First-principles data

PdAu [P4/nmm], (100) surface, 8.6 Å film by revPBE → density of states within about 0.2 eV of the Fermi level 0.988 states/eV per atom
AuLuGe(11-20) surface [P6₃mc], 8.7 Å thick film by DFT (LDA) (remark: doubtful) → density of states within about 0.2 eV of the Fermi level 0.312 states/eV per atom
InSi₂NbO₈ [I-4m2] by DFT-PBE → calculated band gap 2.89 eV
tetragonal SnO, 2D sheet, 2-layer slab by r²SCAN+D3(BJ) → electron affinity 3.48 eV; vs experimental value: SnO (P4/nmm): electron affinity = 3.8 eV (printed film about 4 nm thick, UPS)
Cd₅SSe₄(11-20) surface [R3m], 6.5 Å thick film by DFT-PBE → mean distance to the nearest neighbour 2.599 Å, distance between the film's outermost nuclei 4.738 Å, shortest distance between two atoms 2.492 Å
Ni₃Nb [Pmmn] by optB86b-vdW → density of states within about 0.2 eV of the Fermi level 0.640 states/eV per atom
Y₂O₃(0001) surface [R-3c], 7.6 Å thick film by MACE-MPA-0+D3(BJ) (machine-learned potential) → surface energy 1.67 J/m2; vs experimental value: Y2O3 (cubic, Ia-3): mean surface energy = 1.66 J/m² (surface enthalpy)
alpha-GaN(10-10) surface, 11.0 Å thick film by PBE0@PBE → calculated smallest direct gap 3.560 eV; vs experimental value: bulk GaN (hexagonal, P63mc): band gap = 3.4 eV
IrRuO₄(100) surface [P-42₁m], 4.5 Å thick film by DFT (r2SCAN) → work function 5.94 eV
O'3-NaNiO2 [C2/m], (100) surface, 7.5 Å film by DFT (r2SCAN) (remark: doubtful: the cells may differ in a second way, such as a distortion that only some of them made, so their differences needn't come from the stated change) → largest spin moment on one atom 0.662 μB
B3 AlP(110) surface, 9.7 Å thick film by hybrid DFT (HSE06) → calculated smallest direct gap 1.992 eV; vs experimental value: bulk AlP (F-43m): smallest direct gap = 3.62 eV (experimental value from Madelung's handbook)
NaLiSb2Se4 [Cm], (010) surface, 5.7 Å film by HSE06@PBE → electron affinity 4.11 eV